[optB88-vdW] Sc3CrO6 (R-3) (remark: without LO-TO splitting): maximum zone-center phonon frequency (no LO-TO splitting) = 675 cm⁻¹
[HSE06] double perovskite WCoBa2O6: unit-cell edge length a = 8.107 Å [observed: a = 8.108 Å (diffraction)]
[PBE0] CdI2-type FeI2, r2SCAN+U+rVV10 relaxed structure: calculated electronic band gap = 3.19 eV
[HSEsol] calomel (HgCl) (remark: without LO-TO splitting): maximum zone-center phonon frequency (no LO-TO splitting) = 283 cm⁻¹ [observed: highest zone-centre phonon = 279 cm⁻¹ (Raman and infrared spectroscopy)]
[r²SCANh] MgCaSi (Pnma): average volume per atom = 22.8 Å³ per atom [observed: volume = 22.93 Å³/atom (296 K, diffraction)]
[PBE] Bi4Ge3O12 (I-43d): static dielectric constant = 16.5 [observed: static permittivity = 16.4 (eulytite, single crystal, 298 K)]
[PBE] Th3Si2 (P4/mbm): magnetic moment = 0.00 μB/atom
[r²SCAN+D4] Lu (P63/mmc): longitudinal sound speed cl = 3.13 km/s, vT = 1.92 km/s, Debye temperature (ΘD) = 205 K [observed: longitudinal speed of sound = 2.765 km/s (293 K), transverse speed of sound = 1.574 km/s (293 K), Debye temperature = 183.2 K (0 K, calorimetric)]
[r²SCAN+rVV10] L12 Pt3Cr (Pm-3m): spin moment per Cr atom = 3.04 μ_B, spin moment per Pt atom = 0.06 μ_B [observed: ordered moment = 2.22 μB (for Cr, 300 K, ordered alloy), ordered moment = 0.27 μB (Cu3Au type, for Pt, ordered state)]
[HSEsol] BeAl2O4 (Pnma): bulk modulus K = 245 GPa [observed: bulk modulus = 240 GPa (single crystal, aggregate average of measured single-crystal elastic constants)]
[r²SCAN+D3] rock-salt EuTe: unit-cell edge length a = 6.510 Å [observed: a = 6.585 Å (rock salt)]
[r²SCAN0] ZnHo2BaO5 (Pnma) (remark: 4f levels left out): calculated electronic band gap = 5.80 eV